Crystal  Space group  Case  Method  Remark  Result  experimental value
Sc2NiAl  -  (110) film, about 9 Å thick, with Mg for the outermost Al  DFT (PBEsol)  -  mean NN distance 2.653 Å; separation of the outermost nuclei along the surface normal 7.337 Å; shortest interatomic distance between a substituted site and the remainder of the film 2.955 Å  -
Ag₂Zn₂AlGaTe₆  P1  -  r2SCAN meta-GGA  -  mixing energy relative to AgZnGaTe₃ and AgZnAlTe₃ in the Cm structure 0.239 meV atom⁻¹  -
ZrPtNi₂Pd₂  Imm2  -  EAM (force field)  -  largest normal-mode wavenumber at the simulation cell's Brillouin-zone center 355.6 cm^-1  -
Zr₄NiZn₃ (110)  P4/mmm  11.5 Å thick layer  SCAN+rVV10  -  workfunction 4.1 eV  -
Y₁₀In₃Te₃  P-62m  -  r2SCAN meta-GGA  -  unit-cell parameter a 8.992 Å; c-axis length 6.461 Å  -
Hf₃TaSe₈  P-3m1  point defect V_Hf[0] (site 2 of 2), supercell size: 36 atoms, reference: pure elements  r2SCAN+rVV10  doubtful: it includes the strain energy of another functional's geometry  defect formation energy 8.1 eV  -
PtSSe  P-3m1  2D slab, 1-layer slab  HSE06+D3(BJ)  -  computed smallest valence-to-conduction band gap at the same k-point 2.464 eV  -
Sr2CoCuP2  P-6m2  neutral P-on-Cu antisite, 24-atom cell  HSE12s  -  density of states within about 0.4 eV of the Fermi energy 0.177 states/eV per atom; DOS spin polarization near E_F 2.98 %; maximum local spin moment 2.036 Bohr magnetons  -
Ba₃Ru₂NiO₉  P-3m1  point defect Fe_Ru, sublattice concentration 1/4  DFT (PBEsol)  not the ground state  substitutional energy -0.5 eV  -
Rb₂KAt₃ (11-20)  P-3m1  7.8 Å thick layer  rev-vdW-DF2  doubtful: it includes the strain energy of another functional's geometry  surface energy σ 0.2 J/m2  -
HgCrF6  R-3  -  r2SCAN meta-GGA  -  unit-cell parameter a 5.126 Å; c-axis length 14.26 Å  a = 5.128, c = 14.265 Å
SrCa₂N₂  P-3m1  point defect As_N, sublattice concentration 1/12  r2SCAN meta-GGA  -  unit-cell parameter a 4.029 Å; c-axis length 6.895 Å; ⟨d⟩ from the doped site to its 7 NNs 2.980 Å; change in average atomic volume 5.096 %  -